Computed values

[MACE-MPA-0 (machine-learned potential)] NbAs2 [Pa-3, No. 205] (remark: doubtful: the cell is unstable against strain in DFT): GH = 4.02 GPa, Young's modulus (Voigt–Reuss–Hill average) = 11.88 GPa, Poisson's ratio (Hill) = 0.478, longitudinal acoustic velocity (polycrystalline average) = 3.928 km/s, transverse sound velocity vt of the polycrystalline aggregate = 0.807 km/s, Debye characteristic temperature from elastic data = 98.36 K
[DFT-r2SCAN] Sr2CdGeN [P2_1/m, No. 11]: E_form = -0.55 eV atom⁻¹
[DFT-PBEsol] Cu3AuS2 [R32], +1.5% uniaxial strain along [0001]: mean atomic volume = 18.4 Å^3/atom
[r2SCAN+rVV10] NaLi2MoF6 [R-3]: largest single-site spin moment (m_max) = 2.636 μ_B
[DD-PBE0] C14H14Cl2HgN2O [P-1]: calculated electronic band gap = 4.02 eV
[DFT-PBEsol] As2O2Se [I4/mmm, No. 139]: density of states N(E) averaged over approximately EF ± 0.2 eV = 0.065 states/eV per atom
[SevenNet-0 (machine-learned potential)] VPd2Au [R-3m, No. 166]: E_form = -0.16 eV atom⁻¹
[Hartree-Fock] SO2 [P4_2/mbc, No. 135]: median optical transition energy = 20.24 eV
[DFT-PBEsol] Ba2BiNbO6 [P-1, No. 2]: electron effective mass = 0.48 m_0
[DFT-HSE06] Pb2SeTe [Fd-3m]: total-energy difference E − E(ordered Imma) = -13.62 meV/atom
[SevenNet-l3i5 (machine-learned potential)] Cu2AsCl [P3m1, No. 156], at 1.5 GPa (remark: doubtful: it relaxed to a cell whose proportions differ from the given one's by over 8%): mean atomic volume = 17.6 Å^3/atom
[r2SCAN-L] LiZrCoSi [F-43m, No. 216]: E_form = -0.54 eV atom⁻¹
[SevenNet-0 (machine-learned potential)] Fe2Sb3 [R-3c] (remark: doubtful: it relaxed to a cell whose proportions differ from the given one's by over 8%): E_form = -0.06 eV atom⁻¹
[HSE06+BSE] AgAlSe2O8 [C2/m, No. 12], at 4 GPa: binding energy Eb of the lowest-energy direct exciton = 0.802 eV, BSE refractive index at 589 nm = 1.840
[r2SCAN-L] ordered Ge0.75Sn0.25 [Fm-3m, No. 225]: mean atomic volume = 21.2 Å^3/atom
[GW (G₀W₀@PBE)] scheelite-type CaMoO4 [I41/a], +4.5% shear strain between [110] and [001]: calculated electronic band gap = 5.59 eV; vs experiment: unstrained CaMoO4 (I41/a): band gap 3.87 eV (powder, optical band gap)